Calculations on Pt3TiSSe7 (Pm) (under 3 GPa pressure) with LDA yield a calculated band gap of 0.00 eV.

Calculations on ReWS2Se2 (P-6m2) with r2SCAN yield a density of states within about 0.2 eV of the Fermi level of 0.431 states/eV per atom.

Calculations on ordered MgS0.25Se0.75 (P-6m2) with r2SCAN yield a calculated band gap of 2.90 eV.

With LDA, we obtain for Ge2SbGaTe5 (P3m1) a density of states within about 0.2 eV of the Fermi level of 0.280 states/eV per atom.

With LDA, we obtain for ordered Mg0.5Zn0.5F2 (Cmmm) (strained +3% in shear between [010] and [001]) an energy relative to the unstrained cell of 1.314 meV/atom and a shear stress of 1.294 GPa.

Calculations on ZrSiC2 (P63mc) with PBE yield a lattice constant a of 3.313 Å, a lattice constant c of 11.30 Å, a density of 4.429 g/cm³ and a mean distance to the nearest neighbour of 1.983 Å.

Calculations on Si2C3 (R3m) with rVV10 (remark: doubtful) yield a density of states within about 0.2 eV of the Fermi level of 0.147 states/eV per atom.

With PBE, we obtain for BaSrTi2O6 (Fm-3m) (+1.5% shear strain between [110] and [001]) (remark: doubtful: the result may have an error that comes from the set-up or the analysis) an electron effective mass of 0.61 m_e.

With PBE, we obtain for TaHfN2 (Imm2) a volume of 11.4 Å³/atom.

Calculations on TiSi2 (Fm-3m) with r2SCAN yield a volume of 17.4 Å³/atom. In experiments on TiSi2 (Fddd), the volume is 14.14 Å³/atom (diffraction).

With SevenNet-l3i5 (machine-learned potential), we obtain for HfGe2SiO8 (Pmmm) a volume of 10.2 Å³/atom.

Calculations on In2O3 (P-3m1) with PET-MAD-S 1.6 (machine-learned potential) yield a volume of 12.4 Å³/atom. In the lab, In2O3 (R-3c) shows a volume of 12.61 Å³/atom (diffraction).

With r2SCAN, we obtain for CdSnCaO3 (P4mm) a hole mass (harmonic mean over directions) of 1.195 m_e.

Calculations on TiSiO4 (P2) (+3% (010) biaxial strain) with PBE (remark: doubtful) yield a hole mass (harmonic mean over directions) of 2.181 m_e.

Calculations on Fe4Mn (R-3m) with PBE (remark: doubtful) yield a volume of 10.5 Å³/atom.

With PBE+U, we obtain for FeCu3Li4F12 (P-1) a largest spin moment on one atom of 4.410 μB.